First-principles data

1. BaMgAg (space group P4/nmm): HSE12s density of states within about 0.4 eV of the Fermi energy 0.665 states/eV per atom
2. HfZrGe2As2 (space group P4mm), neutral vacancy on the arsenic sublattice (5-fold site), relative to the pure elements, supercell of 24 atoms: hybrid DFT (HSE06) (remark: doubtful: it includes the strain energy of another functional's geometry) defect formation energy 2.38 eV
3. YAlSi (space group I41md): hybrid DFT (HSE06) (remark: doubtful: it includes the strain energy of another functional's geometry) formation energy from the elements -0.69 eV atom⁻¹
4. MgZnO2 (space group Cmmm), neutral vacancy on the zinc sublattice (site 2 of 2), cell size N_atoms = 24: DFT (LDA) (remark: doubtful: the moment doesn't fit the electron count, so bands are partly filled on this k-mesh) net spin magnetic moment per cell 1.087 μ_B, max. atomic spin moment ms 0.111 μ_B
5. tribarium silicate (space group P-43m): SevenNet-0+D3(BJ) (machine-learned potential) mean atomic volume 18.6 Å^3/atom; vs lab value: Ba3SiO5 (I4/mcm): volume = 16.62 Å³/atom (diffraction)
6. NaCNS (space group Pnma), sulfur-site chlorine, on 1 of 8 sublattice sites: SevenNet-l3i5 (machine-learned potential) substitution energy E_sub 0.78 eV
7. BeGeN2 (space group Pna21), (100) surface, 12.9 Å film: MS-PBEl (remark: doubtful: it includes the strain energy of another functional's geometry) surface formation energy 2.02 J m⁻²
8. Mn2NiAl3 (space group P4/mmm): DFT (r2SCAN) mean atomic volume 12.9 Å^3/atom